Simulation summary

Compound & Symmetry & System & Functional & Average volume per atom [Å3/atom] & experiment \\
\hline
FeBrF & Cmmm, No. 65 & - & r²SCAN+rVV10 & 17.2 & - \\
RbSr₂I₄Br & I4/mcm, No. 140 & - & r²SCAN+rVV10 & 38.1 & - \\
vanadium dioxide (VO₂) & C2/m, No. 12 & - & DFT (r2SCAN) & 12.0 & VO2 (P21/c): volume = 9.84 Å³/atom (diffraction) \\
K₃₅F₃₉ & P2/m, No. 10 & no spin & r²SCAN+rVV10 & 19.4 & - \\
WNiSi & Cmcm, No. 63 & - & DFT (r2SCAN) & 12.1 & - \\
LiTlWO4 & F-43m & - & DFT (r2SCAN) & 20.9 & - \\
Ti₂MoIr₃Ga₃ & R3̄c, No. 167 & - & DFT (PBE) & 14.9 & - \\
potassium hexachloropalladate(IV) (K₂PdCl₆) & I4/mmm, No. 139 & - & DFT (r2SCAN) & 25.2 & K2PdCl6 (Fm-3m): volume = 24.86 Å³/atom (diffraction) \\
Y3Pt5Al4Si2 & Immm & - & DFT (r2SCAN) & 17.3 & - \\
LuIrBe & P6₃/mmc, No. 194 & - & DFT (r2SCAN) & 16.6 & - \\
TaNiIr & P2₁/m, No. 11 & - & DFT (r2SCAN) & 14.4 & - \\
Ag₃Au₂Cd & P6̄2m, No. 189 & - & DFT (r2SCAN) & 17.8 & - \\
Li₁₁Ni₅O₁₆ & Cm, No. 8 & - & r²SCAN+U & 8.0 & - \\
CrZrS₂ & P3̄m1, No. 164 & - & DFT (r2SCAN) & 17.1 & - \\
K2LiNbO4 & Cmc21 & - & DFT (r2SCAN) & 17.1 & - \\
KAgMnCl₆ & I4̄, No. 82 & - & r²SCAN+U & 26.3 & - \\